Simulation summary

Crystal, Symmetry, Case, Method, Result, experiment
C4H8Cl2N8Zn, #14, -, r²SCAN+D3(BJ), a-axis length 4.881 Å; lattice constant b 14.24 Å; length of lattice vector c 15.19 Å; density 1.918 g/cm^3; mean distance to the closest neighbouring atom 1.239 Å; β (conventional cell) 92.00 degrees, "a = 4.931, b = 14.616, c = 15.503 Å (single crystal, 293 K, single-crystal X-ray diffraction, on the paper's own axes)"
In2GaTeSe2, Cm, -, HSE06+D3, a-axis length 21.04 Å; lattice constant b 4.044 Å; length of lattice vector c 9.028 Å; density 5.241 g/cm^3; mean distance to the closest neighbouring atom 2.622 Å; β (conventional cell) 105.1 degrees, -
Cs3NbO4 (cesium niobium oxide), #44, (001)-plane biaxial strain: -0.75%, HSE06, a-axis length 6.606 Å; lattice constant b 9.092 Å; length of lattice vector c 7.104 Å; density 4.324 g/cm^3; mean distance to the closest neighbouring atom 2.213 Å; minimum first-shell distance around Cs 2.788 Å, -
Co5Al4Ge, P4/mmm, spins ferromagnetic, PBEsol, a-axis length 2.833 Å; length of lattice vector c 14.16 Å; density 6.944 g/cm^3; mean distance to the closest neighbouring atom 2.440 Å, -
Y4Pt3Ga intermetallic, #25, (001)-plane biaxial strain: +1%, r2SCAN, a-axis length 3.855 Å; lattice constant b 4.458 Å; length of lattice vector c 10.57 Å; density 9.238 g/cm^3; mean distance to the closest neighbouring atom 2.867 Å; minimum first-shell distance around Ga 2.759 Å, -
ZrSnTe10, Amm2, -, r²SCAN+rVV10, a-axis length 14.11 Å; lattice constant b 3.944 Å; length of lattice vector c 15.04 Å; density 5.899 g/cm^3; mean distance to the closest neighbouring atom 2.877 Å; minimum first-shell distance around Te 2.728 Å, -
Li2Ba2SbBi, #187, -, HSE06, a-axis length 4.949 Å; length of lattice vector c 9.195 Å; density 5.272 g/cm^3; mean distance to the closest neighbouring atom 3.122 Å, -
Cu3CS4, #121, uniaxially strained by -0.5% along [001], r2SCAN, a-axis length 5.036 Å; length of lattice vector c 9.666 Å; density 4.483 g/cm^3; mean distance to the closest neighbouring atom 2.012 Å; minimum first-shell distance around S 1.859 Å; maximum first-shell bond length around sulfur 1.859 Å, -
CaC2, I4/mmm, -1.2% biaxial strain in the (110) plane, PBEsol, a-axis length 3.810 Å; length of lattice vector c 6.270 Å; density 2.339 g/cm^3; mean distance to the closest neighbouring atom 1.675 Å; minimum first-shell distance around Ca 2.505 Å; maximum first-shell bond length around calcium 2.788 Å, "unstrained CaC2 (C11 tetragonal, I4/mmm): density = 2.22 g/cm³; unstrained CaC2 (I4/mmm): a = 3.89, c = 6.38 Å"
corundum-type Ta2Mg4O9, -, (11-20)-plane biaxial strain: -2%, PBEsol, a-axis length 5.101 Å; length of lattice vector c 13.73 Å; density 6.362 g/cm^3; mean distance to the closest neighbouring atom 1.952 Å; minimum first-shell distance around O 1.895 Å; maximum first-shell bond length around oxygen 2.191 Å, "unstrained Ta2Mg4O9 (P-3c1): a = 5.161, c = 14.043 Å"
Ti4MoCo, Cmmm, -, r2SCAN, a-axis length 4.351 Å; lattice constant b 9.592 Å; length of lattice vector c 4.362 Å; density 6.319 g/cm^3; mean distance to the closest neighbouring atom 2.627 Å, -
silicon carbide (SiC), #156, uniaxially strained by +2% along [1-100], HSE06, a-axis length 3.115 Å; length of lattice vector c 12.54 Å; density 3.197 g/cm^3; mean distance to the closest neighbouring atom 1.887 Å; minimum first-shell distance around C 1.886 Å; maximum first-shell bond length around carbon 1.904 Å, "unstrained SiC (phase not stated, 6-layer polytype): density = 3.22 g/cm³ (ceramic, hot-pressed armor grade SiC-N, mixed 6H, 15R, 3C polytypes)"
MoSiO2, #156, 1 GPa, r²SCAN+rVV10, a-axis length 2.735 Å; length of lattice vector c 7.008 Å; density 5.708 g/cm^3; mean distance to the closest neighbouring atom 1.887 Å; minimum first-shell distance around Si 1.719 Å; maximum first-shell bond length around silicon 1.719 Å, -
LiSr2AuO4 (lithium strontium gold oxide), #123, (001)-plane biaxial strain: +1%, HSE06, a-axis length 5.766 Å; length of lattice vector c 3.412 Å; density 6.488 g/cm^3; mean distance to the closest neighbouring atom 2.180 Å; minimum first-shell distance around Li 2.065 Å; maximum first-shell bond length around lithium 2.065 Å, -
carbon diselenide (CSe2), #64, 4.5 GPa, r²SCAN+rVV10, a-axis length 5.805 Å; lattice constant b 5.301 Å; length of lattice vector c 8.528 Å; density 4.302 g/cm^3; mean distance to the closest neighbouring atom 1.691 Å; minimum first-shell distance around C 1.691 Å, -
Co10NiPtAl4 intermetallic, #44, uniaxially strained by -1.5% along [100], PBEsol, a-axis length 4.941 Å; lattice constant b 8.175 Å; length of lattice vector c 8.910 Å; density 8.777 g/cm^3; mean distance to the closest neighbouring atom 2.429 Å; minimum first-shell distance around Ni 2.449 Å, -